Relaxed structures from a DFT study of interstitial Ag in Nb2O5 (C2/c)

They can include metastable forms and reference structures, such as a clean host or a free molecule. Learned potentials proposed many of the starting structures, and made any amorphous part.

A periodic cell (AgNb48O120, charge +3), relaxed in r2SCAN:
169
Lattice="-12.7944 0 -0.0595 -3.5454 7.3394 -10.813 -3.5454 -7.3394 -10.813" pbc="T T T"
O -17.442 -0.393 -20.992
O -7.45 0.489 -20.289
Nb -18.417 0.983 -20.163
O -10.268 -0.388 -19.622
O -12.776 0.27 -19.149
O -15.651 -0.263 -18.79
O -18.166 0.387 -18.257
O -11.749 -2.084 -18.243
Nb -9.946 -1.2 -17.562
O -8.163 -0.447 -17.581
Nb -16.293 1.299 -17.594
Nb -12.739 1.259 -17.621
O -14.528 2.011 -17.6
Nb -6.408 -1.227 -17.533
O -17.375 -2.076 -16.954
O -10.966 0.358 -16.938
O -17.342 2.816 -16.941
O -13.503 -0.272 -16.465
O -7.139 -2.747 -16.45
O -7.07 2.171 -16.416
O -16.319 0.276 -16.076
O -9.925 2.72 -16.067
O -9.938 -2.161 -16.019
O -12.439 2.082 -15.571
O -12.472 -2.794 -15.549
O -6.068 -0.367 -15.528
O -8.913 -4.45 -14.895
Nb -10.698 -3.694 -14.867
Nb -7.154 -3.722 -14.898
O -15.272 -1.993 -14.853
Nb -17.046 -1.242 -14.924
Nb -13.491 -1.23 -14.921
O -8.862 0.455 -14.886
Nb -10.65 1.178 -14.884
Nb -7.082 1.182 -14.876
O -15.241 2.881 -14.906
Nb -17.012 3.607 -14.884
Nb -13.457 3.624 -14.94
O -11.67 4.538 -14.25
O -5.297 -2.815 -14.224
O -11.679 -0.358 -14.235
O -5.268 2.082 -14.2
O -14.232 -4.606 -13.751
O -14.188 0.306 -13.758
O -14.207 5.173 -13.793
O -7.804 -2.165 -13.734
O -7.793 2.728 -13.724
O -17.022 -5.149 -13.398
O -17.047 -0.289 -13.373
O -10.641 2.182 -13.361
O -17.034 4.608 -13.36
O -10.668 -2.714 -13.334
O -6.845 -4.548 -12.872
O -13.178 -2.064 -12.87
O -13.154 2.837 -12.875
O -6.766 0.366 -12.83
O -6.765 5.252 -12.836
Nb -14.066 -3.631 -12.252
Nb -5.143 -3.649 -12.293
Nb -14.207 6.124 -12.252
Nb -11.381 -6.124 -12.201
O -9.616 -5.353 -12.184
Nb -7.794 -1.169 -12.198
Nb -11.341 -1.149 -12.174
O -9.568 -0.423 -12.186
Nb -14.17 1.311 -12.236
Nb -4.956 1.273 -12.155
O -15.971 2.004 -12.223
Nb -7.778 3.709 -12.19
Nb -11.342 3.75 -12.225
O -9.564 4.458 -12.198
Nb -4.964 6.151 -12.154
Nb -7.858 -6.13 -12.147
O -15.999 -2.994 -11.981
O -12.434 -4.544 -11.536
O -5.974 -2.067 -11.527
O -12.39 0.38 -11.534
O -5.986 2.807 -11.504
O -12.385 5.267 -11.548
O -14.917 -0.24 -11.067
O -14.91 4.608 -11.067
O -8.487 -2.721 -11.04
O -8.516 2.18 -11.019
O -8.561 7.022 -11.024
O -14.956 -5.127 -10.895
O -5.168 -4.682 -10.748
O -11.334 -2.166 -10.665
O -11.335 2.765 -10.667
O -11.382 -7.073 -10.648
O -4.935 0.282 -10.616
O -4.958 5.18 -10.611
O -13.871 2.104 -10.169
O -7.551 -5.296 -10.127
O -13.799 -2.691 -10.144
O -7.483 -0.349 -10.133
O -7.479 4.527 -10.133
Ag -16.029 -3.674 -10.039
Nb -5.751 -6.195 -9.475
O -10.305 -4.412 -9.498
Nb -12.092 -3.679 -9.455
Nb -8.522 -3.699 -9.499
Nb -5.745 -1.195 -9.453
Nb -14.763 -1.049 -9.466
O -10.282 0.466 -9.489
Nb -8.505 1.223 -9.473
Nb -12.018 1.28 -9.519
Nb -14.903 3.636 -9.521
Nb -5.672 3.635 -9.457
O -10.29 5.298 -9.461
Nb -12.046 6.044 -9.484
Nb -8.513 6.04 -9.473
O -3.888 2.91 -9.449
O -3.863 -1.913 -9.315
O -13.125 -5.233 -8.812
O -6.679 -2.797 -8.841
O -13.06 -0.298 -8.809
O -6.705 2.095 -8.804
O -13.107 4.541 -8.845
O -2.888 -4.598 -8.251
O -9.209 -2.152 -8.346
O -2.852 0.341 -8.288
O -9.238 2.741 -8.318
O -2.821 5.208 -8.303
O -5.674 -5.151 -7.98
O -12.051 2.21 -7.958
O -12.054 -2.699 -7.923
O -5.69 -0.256 -7.909
O -5.676 4.611 -7.915
O -8.186 -4.524 -7.457
O -14.598 2.827 -7.462
O -14.577 -2.067 -7.427
O -8.191 0.378 -7.431
Nb -6.404 -3.635 -6.778
O -4.593 -2.894 -6.754
Nb -9.208 -1.176 -6.804
O -10.985 -0.434 -6.768
Nb -12.797 3.727 -6.782
Nb -9.243 3.724 -6.776
O -11.018 4.469 -6.772
Nb -12.76 -1.166 -6.738
Nb -6.416 1.299 -6.745
Nb -2.833 1.315 -6.719
O -4.615 2.01 -6.745
Nb -2.812 -3.527 -6.611
O -7.404 -2.079 -6.124
O -13.816 0.374 -6.139
O -7.439 2.826 -6.103
O -9.925 -2.73 -5.657
O -3.537 -0.272 -5.59
O -9.954 2.174 -5.622
O -12.796 2.731 -5.26
O -12.771 -2.157 -5.216
O -6.393 0.295 -5.221
O -8.907 -0.366 -4.753
O -2.507 -2.806 -4.697
O -2.532 2.097 -4.706
O -5.314 -1.993 -4.074
Nb -7.091 -1.264 -4.092
O -11.722 0.447 -4.095
Nb -13.495 1.178 -4.106
Nb -9.928 1.157 -4.112
Nb -3.543 -1.226 -4.038
O -1.744 -0.346 -3.381
O -8.168 2.092 -3.408
O -4.302 0.276 -2.904
O -7.116 -0.288 -2.536
O -9.649 0.361 -2.048
O -12.431 -0.452 -1.402
O -2.495 0.327 -0.705

A periodic cell (AgNb20O50, charge +3), relaxed in r2SCAN with forces of up to 0.23 eV/Å left:
71
Lattice="6.3972 -7.3394 0.0298 -7.8231 -2.4465 5.3619 -4.9713 -7.3394 -5.4214" pbc="T T T"
Nb -0.742 -13.669 -4.311
Nb -3.553 -11.087 -4.12
Nb -3.525 -6.149 -4.074
O -5.355 -6.876 -4.039
O -1.743 -15.085 -3.452
O -1.739 -10.135 -3.431
O -4.254 -9.499 -2.954
O -0.931 -12.519 -2.729
O 1.997 -12.079 -2.656
O -7.059 -10.057 -2.561
O -0.722 -7.599 -2.522
O -3.272 -11.817 -2.058
O 3.205 -9.42 -2.084
O -3.234 -6.986 -2.004
Nb -1.503 -10.804 -1.478
Nb -4.231 -13.384 -1.4
O 0.361 -10.247 -1.375
Nb -7.888 -8.599 -1.431
Nb -4.274 -8.546 -1.423
O -6.07 -7.771 -1.426
Nb 2.048 -6.128 -1.359
Ag -6.042 -5.599 -1.393
O 0.326 -5.331 -1.414
O -6.004 -12.646 -1.344
Nb 2.242 -10.8 -1.263
Nb -1.464 -6.085 -1.334
O 3.947 -7.002 -0.757
O -2.457 -14.345 -0.749
O -8.846 -11.851 -0.717
O -2.465 -9.395 -0.694
O -2.413 -4.48 -0.717
O -4.998 -10.056 -0.286
O -4.98 -14.878 -0.154
O 1.404 -7.658 -0.232
O 1.406 -2.719 -0.204
O -1.269 -12.084 -0.079
O -4.757 -5.172 -0.026
O -1.427 -2.166 0.124
O -7.807 -14.411 0.155
O -7.818 -9.492 0.153
O -1.436 -7.036 0.212
O -3.841 -12.519 0.611
O -10.349 -10.109 0.644
O 2.42 -5.283 0.629
O -3.963 -7.746 0.688
O -3.95 -2.8 0.67
O -6.724 -6.873 1.239
Nb -8.559 -6.175 1.245
O -6.732 -11.773 1.312
Nb -8.502 -11.021 1.298
Nb -4.961 -11.005 1.264
O -0.381 -9.358 1.32
O -0.357 -4.458 1.314
Nb -2.129 -3.732 1.338
Nb -2.147 -8.568 1.386
Nb 1.364 -8.593 1.36
Nb -4.936 -6.308 1.553
O -3.165 -10.133 1.971
O -9.618 -7.634 1.97
O -3.145 -5.245 2.039
O -5.691 -9.497 2.426
O 0.699 -7.063 2.494
O -5.708 -4.637 2.504
O -8.461 -5.126 2.742
O -2.127 -7.593 2.914
O -4.658 -2.093 3.33
O -4.658 -6.995 3.418
Nb -2.748 -11.002 3.965
Nb -5.673 -3.658 4.024
O -1.039 -10.181 4.06
Nb -2.798 -6.04 4.086

A periodic cell (AgNb20O50, charge +3), relaxed in r2SCAN with forces of up to 0.28 eV/Å left:
71
Lattice="6.3972 -7.3394 0.0298 -7.8231 -2.4465 5.3619 -4.9713 -7.3394 -5.4214" pbc="T T T"
Nb -0.898 -13.614 -4.097
Ag 1.095 -11.554 -4.065
Nb -3.529 -11.03 -4.099
O 1.072 -13.905 -4.032
Nb -3.36 -6.282 -4.018
O -1.742 -15.128 -3.365
O -1.726 -10.173 -3.438
O -4.251 -9.494 -2.952
O 2.455 -11.889 -2.753
O -0.768 -12.495 -2.622
O -7.092 -10.116 -2.494
O -0.707 -7.672 -2.493
O -3.235 -11.885 -2.017
O -3.212 -6.991 -2.017
O 3.176 -9.375 -1.943
Nb -4.209 -13.423 -1.351
O 0.391 -10.306 -1.434
Nb -4.261 -8.541 -1.388
O -6.042 -7.825 -1.406
Nb 2.138 -6.094 -1.384
O -6.064 -12.777 -1.309
Nb -1.453 -10.996 -1.348
Nb -7.816 -8.578 -1.343
Nb -1.409 -6.07 -1.319
O 0.369 -5.366 -1.348
Nb 2.187 -10.822 -1.126
O -8.824 -11.836 -0.789
O -2.459 -14.353 -0.705
O -2.446 -9.452 -0.731
O 3.95 -6.985 -0.692
O -2.404 -4.524 -0.665
O -4.974 -5.196 -0.275
O -4.959 -10.101 -0.237
O 1.439 -7.664 -0.171
O 1.443 -2.775 -0.241
O -4.931 -14.948 -0.103
O -8.1 -14.35 -0.001
O -1.418 -11.984 0.173
O -7.789 -9.552 0.205
O -1.39 -7.081 0.197
O -1.395 -2.121 0.236
O -10.323 -10.247 0.631
O -3.938 -7.733 0.641
O -3.939 -12.608 0.691
O 2.375 -5.329 0.7
O -3.94 -2.825 0.722
Nb -5.005 -6.194 1.239
O -6.71 -11.927 1.327
Nb -8.512 -11.069 1.336
Nb -4.881 -11 1.334
O -0.375 -9.409 1.315
Nb -2.135 -8.593 1.319
O -6.769 -6.928 1.264
Nb -8.53 -6.167 1.323
Nb -2.051 -3.667 1.339
Nb 1.344 -8.594 1.39
O -0.33 -4.471 1.383
O -3.158 -5.263 1.921
O -3.16 -10.167 1.997
O -9.466 -7.786 1.956
O -5.679 -4.646 2.418
O -5.76 -9.563 2.454
O 0.693 -7.091 2.54
O -2.118 -7.639 2.856
O -8.528 -5.186 2.866
O -4.672 -7.02 3.297
O -4.654 -2.105 3.381
Nb -2.892 -5.956 3.789
Nb -2.801 -10.97 4.037
Nb -5.667 -3.674 3.952
O -1.043 -10.234 4.072

A periodic cell (AgNb20O50, charge +2, atomic moments summing to 0.9 μB), relaxed in r2SCAN with forces of up to 0.26 eV/Å left:
71
Lattice="6.3972 -7.3394 0.0298 -7.8231 -2.4465 5.3619 -4.9713 -7.3394 -5.4214" pbc="T T T"
Nb -0.678 -13.473 -4.147
Nb -3.613 -11.1 -4.148
O -5.34 -6.955 -4.111
Nb -3.587 -6.184 -4.082
O -1.753 -10.167 -3.452
O -1.703 -15.023 -3.394
O -4.271 -9.55 -2.952
O 2.095 -11.984 -2.888
O -0.659 -12.485 -2.63
O -7.102 -10.073 -2.557
O -0.717 -7.652 -2.5
O -3.277 -11.893 -2.088
O 3.152 -9.452 -2.018
O -3.242 -7.011 -2.036
Nb -1.539 -10.966 -1.591
Nb -4.287 -13.443 -1.367
O -6.053 -12.667 -1.393
Nb 2.165 -11 -1.364
Nb -7.802 -8.554 -1.374
Nb -4.27 -8.561 -1.426
O -6.033 -7.8 -1.388
Nb -1.443 -6.105 -1.364
Nb 2.126 -6.065 -1.393
O 0.332 -5.362 -1.398
O 0.281 -10.33 -1.204
O -2.523 -14.424 -0.717
O -8.856 -11.847 -0.722
O -2.435 -9.467 -0.717
O 3.944 -6.994 -0.725
O -2.493 -4.547 -0.734
O -4.97 -10.101 -0.252
O -5.032 -14.983 -0.226
O 1.424 -7.626 -0.249
O -4.974 -5.185 -0.175
O 1.402 -2.738 -0.223
O -1.49 -12.255 -0.102
O -7.808 -14.391 0.118
O -1.449 -2.195 0.149
O -7.782 -9.514 0.186
O -1.439 -7.059 0.186
O -10.347 -10.159 0.637
O -3.964 -7.739 0.649
O -3.951 -12.619 0.654
O 2.437 -5.273 0.651
O -3.972 -2.799 0.666
Ag -0.416 -10.957 0.997
O -6.754 -11.811 1.349
Nb -4.967 -11.064 1.292
Nb -8.509 -11.032 1.299
Nb 1.586 -8.473 1.341
O -6.766 -6.902 1.318
Nb -8.592 -6.273 1.283
Nb -4.964 -6.228 1.334
O -0.41 -4.481 1.269
Nb -2.176 -3.718 1.331
Nb -2.203 -8.529 1.354
O -0.295 -9.049 1.582
O -3.128 -10.161 1.944
O -9.603 -7.757 1.962
O -3.195 -5.257 1.992
O -5.653 -9.51 2.439
O 0.741 -6.984 2.478
O -5.706 -4.63 2.517
O -8.532 -5.146 2.737
O -2.21 -7.59 2.888
O -4.68 -6.956 3.357
O -4.636 -2.1 3.369
Nb -2.867 -10.998 4.013
O -1.074 -10.257 4.025
Nb -2.864 -6.017 4.029
Nb -5.676 -3.577 4.082

A periodic cell (AgNb20O50, charge +5), relaxed in r2SCAN with forces of up to 0.62 eV/Å left:
71
Lattice="6.3972 -7.3394 0.0298 -7.8231 -2.4465 5.3619 -4.9713 -7.3394 -5.4214" pbc="T T T"
Nb -0.603 -13.251 -4.191
O -5.332 -6.876 -4.097
Nb -3.55 -11.077 -4.013
Nb -3.527 -6.214 -3.977
O -1.753 -10.125 -3.382
O -2.093 -14.793 -3.302
O 2.106 -11.924 -2.98
O -4.326 -9.477 -2.989
O -7.325 -9.983 -2.6
O -0.706 -12.453 -2.535
O -0.715 -7.604 -2.469
O -3.229 -11.769 -2.022
O 3.142 -9.395 -2.032
O -3.258 -6.975 -2.037
O -5.907 -12.805 -1.571
Nb 2.182 -10.998 -1.418
Nb -4.352 -8.529 -1.447
O -6.118 -7.795 -1.436
Nb 2.152 -5.941 -1.355
Nb -1.321 -10.961 -1.341
Nb -7.874 -8.549 -1.317
Nb -1.403 -6.067 -1.337
O 0.364 -5.288 -1.349
O 0.409 -10.173 -1.212
Nb -4.088 -13.175 -1.091
O -8.788 -11.81 -0.764
O -2.434 -9.395 -0.711
O -2.468 -4.505 -0.708
O -2.463 -14.297 -0.642
O 3.937 -6.943 -0.631
O 1.413 -7.624 -0.39
O -4.958 -10.06 -0.25
O -5 -5.179 -0.303
O -5.003 -14.952 -0.248
O 1.433 -2.854 -0.231
O -7.742 -14.263 0.136
O -1.452 -11.948 0.188
O -7.822 -9.483 0.217
O -1.422 -6.997 0.225
O -1.46 -2.148 0.211
O -10.357 -10.169 0.643
O 2.484 -5.208 0.638
O -3.943 -2.822 0.615
O -3.971 -12.553 0.698
O -3.997 -7.669 0.651
Nb -2.378 -8.597 1.135
Nb 1.436 -8.641 1.075
O -6.763 -11.781 1.309
Nb -4.995 -6.033 1.288
Nb -2.104 -3.682 1.298
Nb -8.551 -11.04 1.369
Nb -5.078 -10.901 1.388
O -6.711 -6.888 1.366
Nb -8.476 -6.167 1.384
O -0.35 -4.452 1.373
O -0.422 -9.152 1.484
O -3.158 -10.13 2.004
O -9.582 -7.682 1.96
O -3.135 -5.253 1.97
O 1.479 -6.912 2.312
O -5.687 -9.39 2.432
O -5.671 -4.546 2.429
O -2.109 -7.698 2.927
O -8.536 -5.166 2.888
O -4.55 -6.933 3.341
Ag -0.312 -8.408 3.378
O -4.881 -1.991 3.402
Nb -2.811 -5.956 3.927
Nb -2.924 -10.972 4.04
Nb -5.704 -3.823 4.112
O -7.488 -3.049 4.128

A periodic cell (AgNb20O50, charge +1), relaxed in r2SCAN with forces of up to 0.19 eV/Å left:
71
Lattice="6.3972 -7.3394 0.0298 -7.8231 -2.4465 5.3619 -4.9713 -7.3394 -5.4214" pbc="T T T"
Nb -0.796 -13.604 -4.099
Nb -3.559 -11.067 -4.108
Ag 1.009 -11.082 -4.084
O -5.37 -6.908 -4.094
Nb -3.573 -6.218 -4.062
O -1.795 -15.104 -3.424
O -1.764 -10.172 -3.442
O -4.29 -9.526 -2.963
O 2.221 -12.132 -2.688
O -0.757 -12.528 -2.608
O -7.14 -10.094 -2.531
O -0.752 -7.627 -2.503
O -3.267 -11.9 -2.05
O 3.134 -9.463 -2.023
O -3.221 -7.035 -2.041
Nb -4.287 -13.434 -1.405
O -6.095 -12.739 -1.38
Nb -1.474 -11.007 -1.379
O 0.334 -10.29 -1.404
Nb -7.868 -8.536 -1.408
Nb -4.292 -8.534 -1.432
O -6.079 -7.81 -1.416
Nb -1.455 -6.06 -1.358
Nb 2.106 -6.093 -1.355
O 0.325 -5.354 -1.366
Nb 2.138 -10.939 -1.244
O -8.883 -11.894 -0.763
O -2.47 -9.454 -0.752
O -2.506 -14.321 -0.747
O 3.866 -7.083 -0.7
O -2.455 -4.541 -0.66
O -4.962 -10.085 -0.287
O -5.009 -14.96 -0.18
O 1.358 -7.665 -0.213
O -5.025 -5.19 -0.207
O 1.394 -2.771 -0.233
O -7.991 -14.616 -0.097
O -7.931 -9.458 0.148
O -1.466 -11.985 0.151
O -1.426 -7.072 0.162
O -1.44 -2.199 0.195
O -3.999 -12.613 0.65
O -10.407 -10.19 0.616
O -3.976 -7.737 0.623
O 2.389 -5.312 0.687
O -3.976 -2.841 0.667
O -6.77 -11.454 1.289
Nb -8.643 -10.996 1.305
Nb -4.887 -10.971 1.295
O -0.4 -9.406 1.301
Nb -2.155 -8.601 1.274
Nb 1.348 -8.628 1.331
O -6.823 -6.936 1.257
Nb -8.599 -6.194 1.283
Nb -5.046 -6.228 1.279
O -0.375 -4.479 1.365
Nb -2.134 -3.736 1.354
O -9.58 -7.744 1.941
O -3.167 -10.158 1.982
O -3.21 -5.284 1.965
O -5.742 -4.658 2.435
O -5.676 -9.472 2.453
O 0.654 -7.109 2.496
O -2.146 -7.62 2.795
O -8.572 -5.203 2.82
O -4.727 -6.998 3.299
O -4.703 -2.121 3.34
Nb -2.935 -6.065 3.906
Nb -2.867 -11.026 4.031
O -1.102 -10.266 4.033
Nb -5.719 -3.67 3.956

A periodic cell (AgNb20O50, charge +5), relaxed in HSE06 with forces of up to 0.17 eV/Å left:
71
Lattice="6.3972 -7.3394 0.0298 -7.8231 -2.4465 5.3619 -4.9713 -7.3394 -5.4214" pbc="T T T"
Nb -0.744 -13.594 -4.116
O -5.343 -6.789 -4.096
Nb -3.536 -6.159 -4.05
Nb -3.569 -11.119 -4.02
O -1.707 -15.062 -3.403
O -1.704 -10.173 -3.367
O 2.17 -11.978 -2.809
O -4.208 -9.555 -2.786
O -7.05 -10.15 -2.574
O -0.778 -7.661 -2.508
O -0.673 -12.595 -2.435
O -3.206 -11.881 -2.029
O 3.156 -9.462 -1.99
O -3.261 -7.019 -2.006
Nb -1.468 -10.747 -1.515
Nb -7.917 -8.852 -1.507
Nb -4.243 -13.396 -1.372
Nb 2.171 -10.956 -1.35
O -6.088 -7.816 -1.419
O 0.31 -5.443 -1.369
O -6.011 -12.773 -1.317
O 0.326 -10.337 -1.327
Nb -4.243 -8.542 -1.337
Nb -1.473 -6.156 -1.31
Nb 2.064 -6.102 -1.276
O -2.22 -14.312 -0.725
O -8.848 -11.906 -0.698
Ag -6.813 -6.112 -0.701
O -2.44 -9.422 -0.643
O 3.952 -6.979 -0.608
O -2.542 -4.596 -0.642
O -5.07 -5.305 -0.219
O -4.731 -14.925 -0.124
O -4.95 -10.018 -0.122
O 1.427 -7.619 -0.12
O 1.438 -2.743 -0.076
O -1.398 -11.983 0.074
O -7.843 -9.514 0.143
O -1.485 -2.172 0.143
O -7.856 -14.39 0.203
O -1.478 -7.077 0.201
O -3.89 -12.542 0.722
O -10.351 -10.136 0.683
O -3.965 -7.683 0.727
O 2.445 -5.256 0.735
O -3.993 -2.818 0.687
O -6.771 -6.716 1.162
Nb -2.117 -3.662 1.202
O -6.762 -11.668 1.332
Nb -8.544 -10.99 1.304
O -0.381 -4.398 1.313
Nb -5.003 -10.979 1.379
O -0.385 -9.247 1.386
Nb -2.157 -8.582 1.435
Nb 1.387 -8.624 1.359
Nb -8.754 -6.124 1.449
Nb -4.755 -6.161 1.562
O -3.182 -5.232 1.989
O -3.156 -10.134 2.072
O -9.568 -7.69 2.059
O -5.659 -9.515 2.584
O 0.781 -7.087 2.607
O -5.703 -4.648 2.582
O -2.199 -7.586 2.909
O -8.538 -5.187 2.912
O -4.715 -6.995 3.375
O -4.672 -2.145 3.39
Nb -2.864 -10.917 4.027
O -1.094 -10.313 4.098
Nb -2.825 -6.083 4.149
Nb -5.741 -3.743 4.109

A periodic cell (AgNb20O50, charge +4, net moment 1 μB), relaxed in HSE06 with forces of up to 0.13 eV/Å left:
71
Lattice="6.3972 -7.3394 0.0298 -7.8231 -2.4465 5.3619 -4.9713 -7.3394 -5.4214" pbc="T T T"
Nb -0.746 -13.592 -4.126
O -5.352 -6.809 -4.075
Nb -3.562 -11.118 -4.016
Nb -3.548 -6.164 -4.043
O -1.733 -15.041 -3.392
O -1.711 -10.17 -3.361
O 2.169 -11.994 -2.775
O -4.206 -9.558 -2.788
O -7.071 -10.115 -2.578
O -0.684 -12.572 -2.484
O -0.773 -7.651 -2.517
O -3.214 -11.899 -2.026
O 3.169 -9.456 -1.984
O -3.261 -7.021 -1.986
Nb -1.463 -10.773 -1.49
Nb -7.951 -8.805 -1.474
Nb -4.25 -13.412 -1.37
O -6.09 -7.852 -1.437
O 0.325 -5.442 -1.375
O -6.026 -12.777 -1.31
Nb 2.184 -10.959 -1.325
O 0.338 -10.347 -1.321
Nb -4.247 -8.546 -1.337
Nb -1.465 -6.133 -1.309
Nb 2.092 -6.081 -1.3
Ag -6.786 -6.114 -0.764
O -2.397 -14.386 -0.694
O -8.85 -11.907 -0.688
O -2.437 -9.425 -0.654
O -2.467 -4.56 -0.659
O 3.951 -6.988 -0.616
O -4.843 -14.935 -0.114
O -4.942 -10.031 -0.123
O 1.431 -7.611 -0.127
O -4.91 -5.189 -0.115
O 1.435 -2.742 -0.069
O -1.419 -11.998 0.046
O -7.838 -9.525 0.143
O -1.463 -2.17 0.15
O -7.858 -14.402 0.192
O -1.477 -7.069 0.194
O -3.903 -12.556 0.72
O -10.349 -10.131 0.685
O -3.967 -7.687 0.722
O 2.441 -5.256 0.73
O -3.962 -2.785 0.694
O -6.762 -6.712 1.137
Nb -2.123 -3.675 1.25
O -6.758 -11.671 1.344
Nb -8.547 -11.009 1.316
Nb 1.39 -8.608 1.348
O -0.374 -4.391 1.341
Nb -4.991 -10.994 1.378
O -0.384 -9.247 1.37
Nb -2.159 -8.585 1.426
Nb -8.726 -6.136 1.418
Nb -4.775 -6.137 1.502
O -9.571 -7.69 2.038
O -3.162 -5.225 2.02
O -3.153 -10.132 2.057
O -5.653 -9.513 2.572
O 0.748 -7.091 2.598
O -5.705 -4.667 2.601
O -2.188 -7.592 2.899
O -8.54 -5.18 2.879
O -4.692 -6.998 3.39
O -4.679 -2.154 3.387
Nb -2.864 -10.944 4.039
O -1.088 -10.321 4.092
Nb -2.837 -6.087 4.136
Nb -5.738 -3.74 4.111

A periodic cell (AgNb20O50, charge +3), relaxed in HSE06 with forces of up to 0.15 eV/Å left:
71
Lattice="6.3972 -7.3394 0.0298 -7.8231 -2.4465 5.3619 -4.9713 -7.3394 -5.4214" pbc="T T T"
Nb -0.738 -13.596 -4.144
Nb -3.564 -11.122 -4.013
O -5.364 -6.839 -4.046
Nb -3.558 -6.165 -4.039
O -1.763 -15.018 -3.384
O -1.712 -10.167 -3.359
O -4.201 -9.557 -2.79
O 2.162 -12.01 -2.738
O -7.105 -10.066 -2.581
O -0.679 -12.551 -2.523
O -0.774 -7.639 -2.532
O -3.216 -11.915 -2.03
O 3.182 -9.452 -1.986
O -3.26 -7.024 -1.963
Nb -1.458 -10.793 -1.481
O -6.098 -7.881 -1.451
Nb -4.235 -13.442 -1.362
Nb -8.014 -8.712 -1.421
O 0.337 -5.442 -1.39
O -6.026 -12.784 -1.291
Nb 2.203 -10.954 -1.306
O 0.35 -10.36 -1.308
Nb -4.253 -8.55 -1.339
Nb -1.464 -6.112 -1.31
Nb 2.107 -6.069 -1.311
Ag -6.732 -6.104 -0.823
O -2.553 -14.448 -0.682
O -8.845 -11.911 -0.676
O -2.435 -9.431 -0.664
O -2.416 -4.537 -0.673
O 3.955 -7.005 -0.621
O -4.983 -14.943 -0.094
O -4.942 -10.038 -0.127
O 1.427 -7.609 -0.137
O 1.438 -2.739 -0.059
O -1.422 -12.016 0.018
O -4.782 -5.098 -0.014
O -7.835 -9.529 0.142
O -1.438 -2.172 0.145
O -7.869 -14.419 0.186
O -1.471 -7.061 0.187
O -3.908 -12.561 0.716
O -10.35 -10.123 0.674
O -3.962 -7.682 0.713
O 2.427 -5.261 0.719
O -3.93 -2.749 0.698
O -6.747 -6.715 1.097
Nb -8.543 -11.018 1.317
Nb 1.392 -8.594 1.341
Nb -2.14 -3.674 1.317
O -6.754 -11.673 1.359
Nb -4.979 -11 1.374
O -0.383 -9.249 1.36
Nb -2.16 -8.586 1.416
Nb -8.699 -6.153 1.371
O -0.374 -4.377 1.364
Nb -4.789 -6.123 1.48
O -3.15 -10.129 2.036
O -9.582 -7.69 2.015
O -3.133 -5.223 2.078
O -5.641 -9.516 2.565
O 0.714 -7.097 2.588
O -5.708 -4.691 2.618
O -8.539 -5.184 2.832
O -2.178 -7.6 2.893
O -4.673 -7.006 3.406
O -4.685 -2.173 3.374
Nb -2.857 -10.975 4.043
O -1.079 -10.333 4.08
Nb -2.828 -6.086 4.131
Nb -5.731 -3.735 4.112

A periodic cell (AgNb20O50, charge +2, net moment 1 μB), relaxed in HSE06 with forces of up to 0.14 eV/Å left:
71
Lattice="6.3972 -7.3394 0.0298 -7.8231 -2.4465 5.3619 -4.9713 -7.3394 -5.4214" pbc="T T T"
Nb -0.776 -13.525 -4.076
Nb -3.519 -11.027 -4.08
O -5.327 -6.77 -4.082
Nb -3.515 -6.288 -3.958
O -1.746 -15.025 -3.391
O -1.715 -10.115 -3.42
O -4.212 -9.514 -2.866
O 2.177 -12.031 -2.705
O -0.737 -12.469 -2.638
O -7.147 -10.063 -2.595
O -0.772 -7.574 -2.583
O -3.227 -11.906 -2.054
O 3.172 -9.462 -1.983
O -3.236 -7.009 -2.033
Nb -4.168 -13.421 -1.406
Nb -1.424 -10.978 -1.369
O 0.378 -10.328 -1.355
Nb -7.836 -8.553 -1.4
Nb -4.251 -8.546 -1.369
O -6.045 -7.907 -1.39
Nb -1.418 -6.033 -1.364
O -6.052 -12.853 -1.33
Nb 2.155 -6.084 -1.307
O 0.367 -5.43 -1.334
Nb 2.168 -10.913 -1.223
O -2.488 -14.356 -0.717
O -8.827 -11.896 -0.749
O -2.448 -9.467 -0.719
O 3.932 -7.041 -0.678
O -2.427 -4.546 -0.669
O -4.954 -10.059 -0.181
O -4.945 -5.157 -0.151
O 1.474 -2.732 -0.152
O -4.963 -14.934 -0.052
O 1.447 -7.626 -0.126
O -7.987 -14.482 -0.039
O -1.454 -11.986 0.088
O -7.875 -9.519 0.093
O -1.443 -7.067 0.102
O -1.438 -2.186 0.151
O -10.365 -10.152 0.637
O -3.956 -7.687 0.637
O -3.923 -12.518 0.664
O 2.42 -5.256 0.696
O -3.946 -2.798 0.667
Ag -6.201 -13.488 0.887
Nb -8.574 -11.01 1.315
O -0.351 -9.26 1.327
Nb -2.113 -8.549 1.275
O -6.786 -6.808 1.274
Nb -8.574 -6.152 1.306
Nb -5.001 -6.184 1.293
Nb -2.12 -3.715 1.343
O -6.733 -11.584 1.423
Nb -4.828 -10.895 1.372
Nb 1.427 -8.604 1.361
O -0.342 -4.35 1.377
O -3.149 -10.102 1.998
O -9.571 -7.676 1.989
O -3.159 -5.243 1.987
O -5.659 -9.485 2.543
O -5.661 -4.649 2.514
O 0.731 -7.088 2.561
O -2.153 -7.597 2.764
O -8.563 -5.152 2.778
O -4.688 -7.007 3.315
O -4.669 -2.121 3.354
Nb -2.955 -6.071 3.9
O -1.058 -10.346 4.049
Nb -5.667 -3.655 3.981
Nb -2.839 -10.995 4.056
